MoSi5C6 in P3m1 was studied in PET-OMAD-S (machine-learned potential), where its cell volume per atom equals 10.7 Å^3/atom.
SbAsSSe2 in C2/m, no. 12 was studied in rVV10, where its cell volume per atom equals 25.3 Å^3/atom.
Within r²SCAN+rVV10, Ir2RhNi in I-4m2 is found to have a cell volume per atom of 13.1 Å^3/atom.
Within MACE-MPA-0 (machine-learned potential), Mn4Co3Ni in P4/mmm, no. 123 is found to have a cell volume per atom of 12.1 Å^3/atom.
Within PBEsol, Ga2AlIn5N8 in P1 is found to have a cell volume per atom of 13.6 Å^3/atom.
As measured, unstrained CdIn2O4 (Fd-3m) has a volume of 13.75 Å³/atom (diffraction). Within r2SCAN, spinel cadmium indium oxide (+1% uniaxial strain parallel to [001]) is found to have a cell volume per atom of 13.9 Å^3/atom.
In the lab, unstrained HfO2 (P21/c) shows a volume of 11.53 Å³/atom (diffraction). monoclinic hafnium(IV) oxide (+2% uniaxial strain parallel to [001]) was studied in PET-OMAD-S (machine-learned potential), where its cell volume per atom equals 11.4 Å^3/atom.
In experiments on LiCo2Ge (Fm-3m), the volume is 11.41 Å³/atom (diffraction). LiCo2Ge in Fm-3m was studied in r2SCAN, where its cell volume per atom equals 10.6 Å^3/atom.
Within BLYP, CoAgTe4 in P2/m, no. 10 (external pressure of 0.5 GPa) is found to have a cell volume per atom of 29.0 Å^3/atom.
Experimentally, AuMg (Pm-3m) has a volume of 17.48 Å³/atom (diffraction). B2 AuMg in Pm-3m, no. 221 was studied in r2SCAN, where its cell volume per atom equals 17.5 Å^3/atom.
Experimentally, unstrained Fe (Im-3m) has a volume of 11.64 Å³/atom (10 K, diffraction). Within r2SCAN, A15 Fe in Pm-3n (-1.2% biaxial strain in the (001) plane) is found to have a cell volume per atom of 11.8 Å^3/atom.
CaCuRuGe2 in I-4m2, no. 119 was studied in LDA, where its cell volume per atom equals 16.8 Å^3/atom.
In the lab, Lu3InN (Pm-3m) shows a volume of 20.39 Å³/atom (diffraction). Within HSE06, inverse perovskite Lu3InN is found to have a cell volume per atom of 20.5 Å^3/atom.
Ca3Cd2Al in P4/mmm, no. 123 was studied in BEEF-vdW, where its cell volume per atom equals 28.2 Å^3/atom.
Y4Ga2O in I4/mmm was studied in HSE12, where its cell volume per atom equals 23.1 Å^3/atom.
TaNiGa in I4mm, no. 107 was studied in MACE-MPA-0 (machine-learned potential), where its cell volume per atom equals 14.2 Å^3/atom.
WMo2S5Te in Cm, no. 8 was studied in rVV10, where its cell volume per atom equals 20.1 Å^3/atom.
Ca2CdTe2S in Immm, no. 71 was studied in SevenNet-0 (machine-learned potential), where its cell volume per atom equals 29.0 Å^3/atom.
Within PBEsol, NbRu3 in I4/mmm, no. 139 is found to have a cell volume per atom of 14.3 Å^3/atom.
BaSr3SbBr5 in Imm2 was studied in PBEsol, where its cell volume per atom equals 36.2 Å^3/atom.
Mg3CdS4 in Cmmm, no. 65 was studied in r²SCAN-L, where its cell volume per atom equals 18.1 Å^3/atom.
Experiment gives unstrained MgTe (P63mc) a volume of 32.42 Å³/atom (diffraction). Within HSE12s, wurtzite magnesium telluride in P63mc, no. 186 (+0.75% equibiaxial strain in (0001)) is found to have a cell volume per atom of 33.8 Å^3/atom.
MgAgInSe3 in Cm was studied in r2SCAN, where its cell volume per atom equals 27.5 Å^3/atom.
CuPt-ordered InAlP2 (-1% equibiaxial strain in (0001)) was studied in HSE06, where its cell volume per atom equals 22.6 Å^3/atom.
Within rev-vdW-DF2, Sn2Ge4SeTe5 in P3m1 is found to have a cell volume per atom of 29.8 Å^3/atom.
Measurements on HgF2 (Fm-3m) find a volume of 14.17 Å³/atom (diffraction). Within PBEsol, mercury difluoride (HgF2) in Fm-3m, no. 225 is found to have a cell volume per atom of 14.2 Å^3/atom.
When unstrained TiO (Fm-3m) is measured, the volume is 9.11 Å³/atom (diffraction). ε-titanium(II) oxide (-0.8% equibiaxial strain in (10-10)) was studied in PBEsol, where its cell volume per atom equals 10.0 Å^3/atom.
Experimentally, unstrained Mg3BN3 (P63/mmc) has a volume of 12.46 Å³/atom (diffraction). magnesium boronitride (Mg3BN3) in P4/mmm, no. 123 (+2.4% uniaxial strain parallel to [001]) was studied in PET-OMat-S (machine-learned potential), where its cell volume per atom equals 11.1 Å^3/atom.
MnNi3Ga2 in P-3m1, no. 164 was studied in HSEsol, where its cell volume per atom equals 11.9 Å^3/atom.
Ti6Mn3TlIn2 in Cmmm was studied in MACE-MPA-0 (machine-learned potential) (remark: doubtful: it relaxed to a cell whose proportions differ from the given one's by over 8%), where its cell volume per atom equals 16.3 Å^3/atom.
Within HSE06, RhSbSe in P213 is found to have a cell volume per atom of 19.7 Å^3/atom.
Within MACE-MPA-0 (machine-learned potential), In2AlGaTe4 in I-42m, no. 121 is found to have a cell volume per atom of 33.0 Å^3/atom.